Computed values

Calculations on Pd<sub>3</sub>Co<sub>2</sub>In<sub>2</sub> in C2/m, No. 12 with DFT-PBEsol yield a minimum first-shell distance around Pd of 2.646 Å and a distance from Pd to its farthest first-shell neighbor of 2.911 Å.
Calculations on SnO<sub>2</sub> in I4/m, No. 87 (+2.25% shear deformation between [100] and [001]) with MACE-MPA-0 (machine-learned potential) yield an elastic strain energy of 1.237 meV/atom and a τ of 1.129 GPa.
With DFT-PBEsol, we obtain for CaC<sub>2</sub> in I4/mmm, No. 139 (ε<sub>biax</sub> = +4.5% in the (001) plane) an average volume per atom of 16.8 Å³ per atom. Experimentally, unstrained CaC2 (P-1) has a volume of 16.32 Å³/atom (diffraction).
With DFT-r2SCAN, we obtain for Nb<sub>3</sub>Ni<sub>2</sub> in P6<sub>3</sub>/mmc, No. 194 an average volume per atom of 16.5 Å³ per atom.
With DFT-HSE06, we obtain for ordered W<sub>0.5</sub>Mo<sub>0.5</sub>N in P-6m2, No. 187 an average volume per atom of 10.0 Å³ per atom.
With PET-OMat-S (machine-learned potential), we obtain for GePb<sub>2</sub> in P-3m1, No. 164 (remark: without LO-TO splitting) a highest phonon wavenumber at q = 0 (without LO–TO splitting) of 192 cm^-1.
With CHGNet 0.3.0 (machine-learned potential), we obtain for Pb<sub>4</sub>SnSe<sub>2</sub>Te<sub>3</sub> in R-3m, No. 166 (ε<sub>biax</sub> = +0.75% in the (0001) plane) an elastic strain energy of 0.218 meV/atom and a mean biaxial stress (tension positive) of 0.139 GPa.
With RPA@r2SCAN, we obtain for tetragonal BaTiO3 in P4mm (remark: doubtful: it includes the strain energy of another functional's geometry) a ΔH<sub>f</sub> of -3.36 eV atom⁻¹. In experiments on it, the formation enthalpy is -1659.8 kJ/mol (298 K).
Calculations on Cu2Cr3SbSe8 in R-3m (spins 120° order) with WC yield a magnetic moment of 0.00 μB per atom.
With DFT-PBEsol, we obtain for CaMgGe in P-62m, No. 189 a lowest ω<sub>opt</sub>(Γ) (< 0 if imaginary) of 112.6 cm^-1, an optical reflectivity at a wavelength of 589 nm of 60.59 %, a n(589 nm) of 4.198, a k at 589 nm of 3.948, a n(193 nm) of 0.808 and a k at 193 nm of 1.802.
Calculations on CaIn2Te4 in I422 (-4.5% biaxial strain in the (001) plane) with PET-OMAD-S (machine-learned potential) yield an average volume per atom of 30.3 Å³ per atom.
Calculations on ordered Sn<sub>0.5</sub>Si<sub>0.5</sub>O<sub>2</sub> in Cmmm, No. 65 with DFT-HSE06 yield a calculated min. direct gap of 4.015 eV.